When AlIrLiV in F-43m, cubic is calculated with LDA, the volume is 12.7 Å^3/atom.
When Cu3Ni5 in Cmmm, orthorhombic is calculated with HSE12s (remark: doubtful), the volume is 12.4 Å^3/atom.
When SrTlO6I in P312 is calculated with HSE06, the volume is 15.3 Å^3/atom.
We ran PBEsol on Si3TaTiV in Imm2, orthorhombic and found that its volume is 15.6 Å^3/atom.
We ran LDA on Cu2K2STe in Amm2, orthorhombic and found that its volume is 28.6 Å^3/atom.
When HfSi4C4Sn in Cm (-1.5% biaxial strain in the (001) plane) is calculated with PBEsol, the volume is 13.4 Å^3/atom.
When BiGaS in C2/m, monoclinic (-0.5% (100) biaxial strain) is calculated with rev-vdW-DF2, the volume is 26.8 Å^3/atom.
We ran LDA on HfPd in Pmma, orthorhombic (remark: doubtful: it relaxed to a cell whose proportions differ from the given one's by over 8%) and found that its volume is 16.9 Å^3/atom.
We ran PET-OMat-S (machine-learned potential) on UFe2Si2 in I4/mmm and found that its volume is 14.4 Å^3/atom.
When r-Al2Ti (-1.5% (001) biaxial strain) is calculated with PET-OMAD-S (machine-learned potential), the volume is 15.2 Å^3/atom. Experiment gives unstrained Al2Ti (Cmmm) a volume of 16.09 Å³/atom (diffraction).
When MgHg3S4 in R3m (+1.5% biaxial strain in the (11-20) plane) is calculated with r2SCAN, the volume is 25.6 Å^3/atom.
We ran LDA on As2Te3 in C2/m, monoclinic and found that its volume is 27.7 Å^3/atom.
We ran MACE-MPA-0 (machine-learned potential) on MgZn5S3Te3 in P3m1 and found that its volume is 25.5 Å^3/atom.